tetragonal ZrCo2Sn in I4/mmm by HSE06 → calculated band gap 0.00 eV
orthorhombic YScAg4 in Cmmm by r2SCAN+SOC → density of states within about 0.2 eV of the Fermi energy 0.383 states/eV per atom
cubic MnNb in Pm-3m by r2SCAN → bulk modulus K 233 GPa
tetragonal Y2NiAuC in P4/mmm by PBEsol → lowest optical-branch frequency at the BZ center (negative for an imaginary mode) 43.65 cm-1, phonon contribution to the basal-plane electrical resistivity at 300 K 34.43 μΩ·cm, c-axis resistivity due to electron-phonon scattering at 300 K 15.78 μΩ·cm, e-ph coupling constant 0.439, electron mean free path λ (300 K) 4.980 nm
rhombohedral InAlO3 in R3c by PBEsol (remark: doubtful: two programs disagree under PBEsol) → birefringence Δn (ne − no) -0.066
monoclinic AlSbAs2 in Cm by SG4 → density of states within about 0.2 eV of the Fermi energy 0.222 states/eV per atom
211 MAX phase Ti2AlC by PBEsol → atomic volume 13.6 Å³ per atom
tetragonal Rb2SO2F4 in I4/mmm by r2SCAN → CBM effective mass 0.80 mₑ
cubic Si3As4 in Fd-3m by PBEsol+D3(BJ) → density of states within about 0.4 eV of the Fermi energy 0.433 states/eV per atom
tetragonal ordered Ta0.5Nb0.5Co3Al2 in I4/mmm, -2.25% biaxial strain in the (001) plane, other dimensions held by WC → calculated band gap 0.00 eV
CoPd3 in P4/mmm, +2% biaxial strain in the (001) plane by SOGGA → magnetic moment 0.75 μB/atom [experimental value: unstrained CoPd3 (alloy, Fm-3m): saturation moment per atom = 0.85 μB (magnetic induction)]
rhombohedral HgSiF6 in R-3 by PBEsol → atomic volume 12.8 Å³ per atom
hexagonal BaMgOPo in P63mc, +2% biaxial strain in the (0001) plane by PET-MAD-S 1.6 (machine-learned potential) → total energy per atom referenced to zero strain 6.039 meV/atom, average in-plane normal stress (+ tensile, − compressive) 1.687 GPa
tetragonal ordered Ba0.5Sr0.5Te in P4/mmm by HSE06 → calculated band gap 2.38 eV
monoclinic ordered ZnSe0.6S0.2Te0.2 in Cm, +2% biaxial strain in the (001) plane, other dimensions held by PBEsol → calculated Eg (direct) 0.848 eV
orthorhombic SrZrO3 in Imma by HSE06 → lattice constant a 5.820 angstrom, cell parameter along the b axis 8.175 angstrom, c-axis lattice parameter 5.831 angstrom, density ρ 5.431 g/cm3, average nearest-neighbour interatomic distance 2.175 angstrom [experimental value: SrZrO3 (Pnma): density = 5.48 g/cm³]
orthorhombic In2SeBrCl3 in Fmm2 by AFQMC → cohesive energy Ec 2.524 eV per atom
HfZrGe2O8 in Cm, on the lattice of HfTiGe2O8 by MS2 → calculated band gap 4.48 eV
tetragonal Cd3SnS4 in I-42m by mBEEF → calculated band gap 1.73 eV
TaPd2Ni in P4/mmm, -1.2% biaxial strain in the (001) plane by r2SCAN+rVV10 → calculated band gap 0.00 eV
hexagonal AgCuGa2O4 in P-6m2, -3.6% biaxial strain in the (0001) plane by HSE06 → calculated band gap 1.75 eV
trigonal BaMgLi2V2O8 in P-3 by HSE06 → enthalpy of formation -2.70 eV per atom
tetragonal Ti3MoCu2 in P4/mmm by r2SCAN → calculated band gap 0.00 eV
NaMg4SbBi2 in P4/mmm by PBEsol → enthalpy of formation -0.30 eV per atom
tetragonal NbIrCo2 in P4/mmm by PBEsol → lowest optical-branch frequency at the BZ center (negative for an imaginary mode) 150.5 cm-1, phonon contribution to the basal-plane electrical resistivity at 300 K 12.99 μΩ·cm, c-axis resistivity due to electron-phonon scattering at 300 K 10.36 μΩ·cm, e-ph coupling constant 0.244, electron mean free path λ (300 K) 9.834 nm
tetragonal GaAl2N3 in I4/mmm, at 5 GPa by PET-MAD-S 1.6 (machine-learned potential) → lowest optical-branch frequency at the BZ center (negative for an imaginary mode) 210.9 cm-1, average lattice thermal conductivity at 300 K 25.76 W/m·K, κph(300 K) perpendicular to the c axis 28.09 W/m·K, c-axis lattice thermal conductivity at 300 K 21.09 W/m·K, κl,avg (300 K, no isotope scattering) 25.95 W/m·K
trigonal NaBaLaI6 in P3 by PBEsol (remark: doubtful) → harmonic average of the effective mass of holes over crystal directions 0.633 mₑ
tetragonal NbMoN in P4/nmm, -2% biaxial strain in the (001) plane by PBEsol+DMFT → long-time d-shell moment in the paramagnet (maximum over sites) 0.066 Bohr magnetons, highest instantaneous on-site magnetic moment of the d electrons 1.722 Bohr magnetons, quasiparticle mass enhancement 1/Z 1.094
chalcopyrite AgAlS2 in I-42d, +1.2% biaxial strain in the (001) plane by PET-OMAD-S (machine-learned potential) (remark: without LO-TO splitting) → top zone-centre optical mode 427 cm-1
monoclinic ordered Sn0.5Ge0.5 in C2/m by LDA (remark: without LO-TO splitting) → top zone-centre optical mode 266 cm-1
tetragonal ordered Sn0.125Si0.875 in I-42m, at 1 GPa by HSE06 → calculated band gap 1.00 eV
tetragonal TiTa2Nb3 in P4/mmm by LDA (VWN) → density of states within about 0.2 eV of the Fermi energy 1.686 states/eV per atom